Task: estimate the PET-MAD-S 1.6 (machine-learned potential) result for rock-salt CdS (#225) (+2.4% equibiaxial strain in (111)).
Answer: volume per atom 20.8 Å3/atom
Experimentally, unstrained CdS (F-43m) has a volume of 24.81 Å³/atom (diffraction).

Task: estimate the PET-OMat-S (machine-learned potential) result for tetragonal Mg₂Pt₉Ni (#123).
Answer: volume per atom 15.2 Å3/atom